| compound | space group | system | theory | remark | result | observed |
|---|---|---|---|---|---|---|
| ZrMo7 | P4/mmm | - | EAM (force field) | - | shear modulus (Hill average) 110.1 GPa; Young's modulus (Hill average) 288.7 GPa; elastic constant C11 406.5 GPa; elastic constant C12 188.7 GPa; elastic constant C13 177.9 GPa; elastic constant C33 392.7 GPa | - |
| monoclinic VBaO3 | No. 11 | - | r2SCAN | - | bulk modulus 78 GPa | - |
| MnFe3Co3Pt | P4mm | - | PBEsol | not the ground state | shear modulus (Hill average) 68.04 GPa; Young's modulus (Hill average) 181.3 GPa; elastic constant C11 222.4 GPa; elastic constant C12 180.3 GPa; elastic constant C13 141.8 GPa; elastic constant C33 249.4 GPa | - |
| monoclinic C6N6O3 | No. 4 | +0.75% biaxial strain in the (001) plane | r2SCAN+D3(BJ) | - | longest distance from O to its first shell of neighbours 1.383 Å | - |
| BaSr2CaS4 | Cmmm | -3% biaxial strain in the (001) plane, other dimensions held | PBEsol | - | calculated smallest direct gap 1.893 eV | - |
| cubic Cu4AgU | No. 216 | - | PBEsol+SOC | not the ground state | density of states within about 0.2 eV of the Fermi level 1.348 states/eV per atom; largest spin moment on one atom 1.112 μB; largest orbital moment on one atom, in size 2.463 μB | - |
| PbHfS3 | R-3 | - | PBEsol | - | volume 24.4 Å³/atom | PbHfS3 (Pnma): volume 23.40 Å³/atom (diffraction) |
| tetragonal TiSiSe | No. 129 | - | PBEsol | - | lowest optical phonon at the zone centre (negative if imaginary) 137.7 cm⁻¹ | - |